Computed values

| Formula | Space group | Theory | V/N [Å3/atom] | expt. |
|---|---|---|---|---|
| cubic CrOs2Be | Fm-3m | r2SCAN meta-GGA | 12.0 | - |
| cubic RbIn2AsF6 | F-43m | r2SCAN+rVV10 | 18.8 | - |
| rhombohedral Li2BiCuI6 | R3 | r2SCAN+D4 | 34.9 | - |
| orthorhombic YB2C2 | Pbcn | r2SCAN meta-GGA | 11.1 | - |
| rhombohedral B6O | R-3m | r2SCAN meta-GGA | 7.3 | volume 7.34 Å³/atom (diffraction) |
| orthorhombic Rb2(NO2)Cl | Pmc2_1 | HSE06+D3 | 21.4 | - |
| orthorhombic CsHoZnTe3 | Cmcm | r2SCAN meta-GGA | 36.6 | volume 35.31 Å³/atom (153 K, diffraction) |
| ZrTi2O6 | I-42d | r2SCAN meta-GGA | 11.2 | - |
| Fe2O3 | Pna21 | r2SCAN+U | 10.7 | volume 10.56 Å³/atom (diffraction) |
| rhombohedral NaHF2 | R-3m | r2SCAN+rVV10 | 11.4 | volume 11.98 Å³/atom (diffraction) |
| rhombohedral LiPF6 | R-3 | r2SCAN+rVV10 | 13.0 | - |
| rhombohedral K3(CO3)F | R3m | r2SCAN meta-GGA | 16.1 | K3(CO3)F (R-3c): volume 16.27 Å³/atom (diffraction) |
| ScAlO3 | R3c | DFT (PBEsol) | 9.7 | ScAlO3 (Pnma): volume 9.30 Å³/atom (293 K, diffraction) |
| trigonal Tl2TeO3 | P3 | HSE06 hybrid DFT | 24.9 | Tl2TeO3 (Pban): volume 20.07 Å³/atom (diffraction) |
| tetragonal NaSiBO4 | I-4 | HSE06 hybrid DFT | 10.8 | NaSiBO4 (P63): volume 10.25 Å³/atom (diffraction) |
| BNH2 | Cmc21 | r2SCAN+D4 | 6.1 | BNH2 (P43212): volume 10.14 Å³/atom (diffraction) |